First-principles data

At the HSE06+D3(BJ) level, TeO3 (space group Pnnm) shows a computed bandgap energy of 2.76 eV. In experiments on TeO3 (R-3c), the band gap is 3.1 eV (reanalysis of a published diffuse reflectance spectrum).
At the hybrid DFT (HSE06) level, Hf₄CuZnN₂ (space group P6̄m2, No. 187) shows a formation energy from the elements of -0.91 eV per atom.
According to r²SCAN+SOC, VCu (space group P4/nmm, No. 129) (at a pressure of 16 GPa) has an average DOS within approximately ±0.2 eV of the Fermi level of 1.061 states/eV per atom.
At the HSEsol level, Ga₂Al₂BP₅ (space group R3m, No. 160) ((101̄0) in-plane biaxial strain of +1.5%) shows a computed smallest direct gap of 1.508 eV.
At the DFT (r2SCAN) level, CaBi2TiO6 (space group R3) (at 6 GPa) shows a lattice parameter along the a axis of 5.733 angstrom, a c lattice constant of 13.93 angstrom, a density of 7.559 g cm⁻³, an avg. NN distance rNN of 2.053 angstrom and an average distance from the Ti site to its 6 nearest neighbors of 1.977 angstrom.
According to DFT (r2SCAN), Sc₄GaN₅ (space group I4/m, No. 87) has a frequency of the lowest Γ-point optical mode (negative values denote imaginary frequencies) of 64.12 1/cm.
At the DFT (PBEsol) level, Pd₈Ga (space group I4/mmm, No. 139) shows an elastic stiffness c33 of 236.7 GPa, an elastic stiffness c44 of 81.56 GPa, a ν_VRH of 0.381, an aggregate compressional wave velocity VP of 4.774 km/s, a polycrystalline shear wave velocity of 2.097 km/s and a θD from elastic constants of 289.6 K.
At the MACE-MPA-0 (machine-learned potential) level, ZnNi5V4O16 (space group C2/m) shows an incompressibility of 120 GPa.
According to hybrid DFT (HSE06), BaAgP (space group P-6m2) (-4.5% uniaxial strain along [0001]) has a computed bandgap energy of 0.74 eV.
At the hybrid DFT (HSE06) level, Co₂ZrGe₂ (space group I4/mmm, No. 139) ((110) in-plane biaxial strain of -1.6%) shows an average DOS within approximately ±0.2 eV of the Fermi level of 0.321 states/eV per atom, a ΔE vs. the undeformed cell of 9.113 meV/atom and a mean in-plane normal stress in the tension-positive convention of -6.603 GPa.
At the HSE03 level, NbMoB₂ (space group Amm2, No. 38) shows an atomic volume of 10.7 A^3/atom.
At the HSE06+D3(BJ) level, Bi₃SbSe₂Te₄ (space group R3m, No. 160) (-0.75% [11̄00] uniaxial strain) shows a computed smallest direct gap of 0.650 eV, a ΔE vs. the undeformed cell of 0.318 meV/atom and a tension-positive uniaxial stress of -0.450 GPa.